Calculated properties

Formula  Space group  Case  Theory  Remark  Result  lab value
C15 GdNi₂  -  -  r²SCAN  -  largest atomic moment 7.13 μB; magnetisation 1.80 T; size of the spin polarisation at Fermi level 19 %; lead of parallel spins over the best other order 8 meV per magnetic atom  saturation magnetisation 1.696 T (MgCu2 type, 0 K)
LaLu₃O₆  R3  -  r2SCANh  -  theoretical band gap 5.45 eV  -
LiRhGeO4  Imma  -  r²SCAN  -  theoretical band gap 2.11 eV  -
lithium tetrahydrogallate  I4₁/a  -  r²SCAN  -  formation energy -0.12 eV per atom  -
CsNaTl2Be2F8  P-3m1  -  HSE06  -  theoretical band gap 6.46 eV  -
BaPtAs  P-6m2  -  r2SCAN+rVV10  -  density 8.79 g/cm³; cohesive energy 4.93 eV/atom; states at Fermi level 0.552 per eV per atom  -
SrCoI4  I41/a  -  r2SCAN+U+rVV10  -  formation energy -1.07 eV per atom  -
K3Fe4Cl12  Pm  -  r2SCAN+U+rVV10  the magnetic order is undecided  magnetic moment 0.40 μB per atom  -
molybdic anhydride  Pm  -  G0W0 with the Bethe-Salpeter equation (from r2SCAN)  estimated for the indirect exciton, with the direct one at 2.52 eV  theoretical optical gap by G0W0 and the Bethe-Salpeter equation 1.42 eV  MoO3 (Pnma): band gap 2.8 eV (powder, diffuse reflectance)
Ba3MnNbO7  I4mm  -  r2SCAN+U  the magnetic order is undecided  magnetic moment 0.33 μB per atom  -
PbPdF₄  I4/mcm  -  HSE06  -  theoretical least direct gap 3.39 eV  -
CsLiMnP₂  I-4m2  -  PBE  -  formation energy -0.40 eV per atom  -
Co2NiB3  Cmcm  -  r²SCAN  -  formation energy -0.27 eV per atom  -
Cs₂LiCrF₆  Fm-3m  -  r2SCAN+U  -  formation energy -3.10 eV per atom  -
1T-manganese(IV) oxide  -  -  r²SCAN  -  largest atomic moment 2.58 μB; magnetisation 1.06 T; lead of parallel spins over the best other order 0.0 meV per magnetic atom  MnO2 (rutile, P42/mnm): ordered moment 2.34 μB (for Mn, neutron scattering)
Zn₂Ni₃GaO₈  R3m  -  r²SCAN  -  density 6.05 g/cm³; cohesive energy 4.44 eV/atom; states at Fermi level 0.086 per eV per atom  -
tetragonal BaCoS₂  -  -  r2SCAN+rVV10  -  volume 22.1 Å³ per atom  volume 23.32 Å³/atom (diffraction)
Pb2MnNbO6  P1  -  r2SCAN+U+rVV10  -  density 8.59 g/cm³; energy above competing phases 20 meV/atom  -
KPd₂O₃  R-3m  -  PBE  -  density 4.82 g/cm³; energy above competing phases -73 meV/atom; cohesive energy 3.75 eV/atom  -
LaYbSb  I4/mmm  -  r2SCAN+rVV10  -  density 7.77 g/cm³; energy above competing phases -35 meV/atom; cohesive energy 4.19 eV/atom; states at Fermi level 0.61 per eV per atom  -
Ba(OH)₂·H₂O  Cm  -  r2SCAN+rVV10  -  density 3.57 g/cm³; energy above competing phases 20 meV/atom; cohesive energy 4.15 eV/atom  Ba(OH)2(H2O) (phase not stated): density 3.743 g/cm³ (powder, relative density)
CdI2-type titanium(II) chloride  P-3m1  double counting: following, kelvin: 600  PBEsol+DMFT at 600 K, paramagnetic  -  paramagnet's gap by DMFT 1.3 eV; paramagnet's largest lasting local moment along one axis by DMFT 1.9 μB; largest instantaneous local moment along one axis by DMFT 2.08 μB  -
Heusler ScCu₂In  Fm-3m  -  PBE  -  volume 16.6 Å³ per atom  volume 16.09 Å³/atom (diffraction)
RbCd₄As₃  R-3m  -  r²SCAN  -  magnetic moment 0.00 μB per atom  -